DFT results

perovskite-type NbRbO3 (space group Amm2)
functional: PBE0@PBE
calculated largest E_g near the Fermi energy: 4.903 eV
calculated HOMO-LUMO gap: 4.903 eV

WMo3SSe7 (space group P3m1)
functional: HSE06@PBE
calculated largest E_g near the Fermi energy: 1.223 eV
calculated HOMO-LUMO gap: 1.223 eV

In4PAs2Sb (space group Pmm2)
functional: PBEsol0
remark: doubtful: the step to a band edge, which was taken from another method's bands, may not hold here
calculated largest E_g near the Fermi energy: 0.578 eV
calculated HOMO-LUMO gap: 0.578 eV

Sr3Sc2Cu2O5S2 (space group I4/mmm), Se substituting for S, 1 in 4
functional: vdW-DF-C09
calculated largest E_g near the Fermi energy: 2.007 eV
calculated HOMO-LUMO gap: 2.007 eV
measured: undoped Sr3Sc2Cu2O5S2 (I4/mmm): optical gap 3.1 eV (polycrystal, direct, bulk sample)

beta-NaFeO2-type MgSiN2, substitutional Al impurity at the Si site, x_Al = 12.5%
functional: HSE03
remark: doubtful: the moment doesn't fit the electron count, so bands are partly filled on this k-mesh
calculated largest E_g near the Fermi energy: 4.914 eV
calculated HOMO-LUMO gap: 0.000 eV
M_tot per cell: 0.501 Bohr magnetons
largest local magnetic moment (spin contribution): 0.067 Bohr magnetons
measured: undoped MgSiN2 (Pna21): band gap 5.6 eV (X-ray emission and absorption)

KNaTa2O6 (space group P4/mmm)
functional: HSE06@PBE
calculated largest E_g near the Fermi energy: 3.950 eV
calculated HOMO-LUMO gap: 3.950 eV

GaIn3P4 (space group Cm)
functional: HSE06
calculated largest E_g near the Fermi energy: 1.436 eV
calculated HOMO-LUMO gap: 1.436 eV
measured: In0.75Ga0.25P (P63mc): band gap 1.6 eV (nanostructure, 10 K, photoluminescence assigned to band-to-band emission)

CaCl2-type TiO2 (space group Pnnm), H substituting for O, under -1.5% of biaxial strain in the (100) plane, 12.5% H
functional: HSE06
calculated largest E_g near the Fermi energy: 2.163 eV
calculated HOMO-LUMO gap: 0.781 eV
M_tot per cell: 1 Bohr magnetons
largest local magnetic moment (spin contribution): 0.455 Bohr magnetons
measured: undoped TiO2 (phase not stated): band gap 3.0 eV (bulk)

BiSb3Te6, substitutional P impurity at the Te site (site 5 of 6) in a sheet, 1 out of 12
functional: PBEsol
calculated largest E_g near the Fermi energy: 0.781 eV
calculated HOMO-LUMO gap: 0.000 eV

Al4P3Sb (space group P1), Ge substituting for Al (site 1 of 4), 1 in 16
functional: WC
calculated largest E_g near the Fermi energy: 0.524 eV
calculated HOMO-LUMO gap: 0.000 eV

WSrO4 (space group C2/c)
functional: LAK
calculated largest E_g near the Fermi energy: 4.890 eV
calculated HOMO-LUMO gap: 4.890 eV

AlInSc3N5 (space group Cm)
functional: r²SCAN
calculated largest E_g near the Fermi energy: 1.617 eV
calculated HOMO-LUMO gap: 1.617 eV

α-quartz-type BeF2, substitutional O impurity at the F site, x_O = 16.7%
functional: PBE0@PBE
calculated largest E_g near the Fermi energy: 5.134 eV
calculated HOMO-LUMO gap: 4.584 eV
M_tot per cell: 1 Bohr magnetons
largest local magnetic moment (spin contribution): 0.516 Bohr magnetons

InGa3SeS3 (space group P3m1), neutral Cu interstitial, 32-atom cell
functional: PBE+D3(BJ)
calculated largest E_g near the Fermi energy: 0.932 eV
calculated HOMO-LUMO gap: 0.000 eV

WMo3S4Se4 (space group P3m1)
functional: LDA
calculated largest E_g near the Fermi energy: 0.397 eV
calculated HOMO-LUMO gap: 0.397 eV

InTlP2S7 (space group C2), neutral S vacancy (site 2 of 4), 33-site supercell
functional: PBE
calculated largest E_g near the Fermi energy: 1.635 eV
calculated HOMO-LUMO gap: 1.635 eV